Calculations on SrTa2O6 (Amm2) with G0W0 with spin-orbit coupling yield a calculated band gap of 4.40 eV. In experiments on SrTa2O6 (orthorhombic, Pnma), the band gap is 4.4 eV.
With r2SCAN+rVV10, we obtain for Cd4Te3Se (P-43m) a calculated band gap of 1.02 eV.
With HSE06, we obtain for Cs2SnTe3 (C2/m) a calculated band gap of 1.79 eV.
Calculations on MgZn4O5 (I-4) with HSE06 yield a calculated band gap of 2.93 eV. Experimentally, Mg0.2Zn0.8O (wurtzite, P63mc) has a band gap of 3.58 eV (film, 300 K, UV-Vis transmittance and reflectance).